DFT results

| Compound | Space group | Case | Method | Remark | Result | expt. |
|---|---|---|---|---|---|---|
| diamond-cubic Ge | Fd-3m | - | DFT (r2SCAN) | - | polycrystalline shear modulus in the Voigt-Reuss-Hill approximation 55.01 GPa; Hill Young's modulus EH 131.2 GPa; elastic stiffness c11 125.7 GPa; elastic stiffness c12 43.95 GPa; elastic stiffness c44 67.12 GPa; ν_VRH 0.193 | shear modulus = 54.6 GPa, Young's modulus = 138 GPa, C11 = 129 GPa (cubic, single crystal, 298 K), C12 = 48.3 GPa (single crystal, 298 K), C44 = 67 GPa (single crystal, 293 K, ultrasonic), Poisson's ratio = 0.26 (diamond, 300 K) |
| Ba2 O6 Pb1 Ti1 | P4mm | aluminum-for-titanium substitution, sublattice concentration 1/4 | DFT-PBE | doubtful | total spin moment ms of the cell 0.000 Bohr magnetons; maximum site-projected spin moment 0.000 Bohr magnetons | - |
| rock-salt ScN | Fm-3m | - | DFT-PBEsol | - | DOS within ~0.4 eV of EF 0.040 states/eV per atom; polycrystalline shear modulus in the Voigt-Reuss-Hill approximation 166.5 GPa; Hill Young's modulus EH 396.8 GPa; elastic stiffness c11 429.9 GPa; elastic stiffness c12 106.3 GPa; elastic stiffness c44 169.8 GPa | - |
| ordered PtS0.5SeTe0.5 | P3m1 | - | LDA+SOC | - | DOS within ~0.4 eV of EF 0.312 states/eV per atom | - |
| Bi1 Na1 S2(11-20) surface | R-3m | 8.1-Å-thick slab | hybrid DFT (HSE06) | - | calculated Eg^dir 2.700 eV | Bi1 Na1 S2 (alloy, Fm-3m): band gap = 1.4 eV (nanostructure, optical absorption) |
| ordered Mg0.5Cd0.5Al2O4 | F-43m | - | MACE-MPA-0+D3(BJ) (machine-learned potential) | - | bulk elastic modulus 187 GPa | - |
| IrWO5 | Amm2 | neutral W vacancy, 28-atom cell | DFT (LDA) | - | DOS within ~0.4 eV of EF 0.478 states/eV per atom | - |
| Cd2 I1 P1 | P3m1 | neutral vacant phosphorus site, 36 atoms per supercell | DFT-PBEsol | doubtful: the moment doesn't fit the electron count, so bands are partly filled on this k-mesh | total spin moment ms of the cell 0.746 Bohr magnetons; maximum site-projected spin moment 0.054 Bohr magnetons | - |
| Cu1 S2 Sc1(11-20) surface | P3m1 | 7.5-Å-thick slab | DFT-PBE | - | average distance from each atom to its closest neighbor 2.315 Å; film thickness (nucleus to nucleus) 6.035 Å; minimum nearest-neighbour distance 2.238 Å | - |
| ScSb | - | (001) film, about 12 Å thick, with Y for the outermost Sc | DFT-PBE | - | calculated E_gap 0.00 eV | - |
| Ag1 Al1 Co4 Ti2 | Cmmm | - | DFT-PBE | - | calculated E_gap 0.00 eV | - |
| Co3 Ni1 Si8 | Pm-3m | arsenic-for-silicon substitution, As doping level: 6.25% | DFT-PBEsol | - | lattice parameter a 5.343 Å; mean dopant–neighbour distance over the 4 closest atoms 2.329 Å; ΔV_atom/V_atom 1.106 % | - |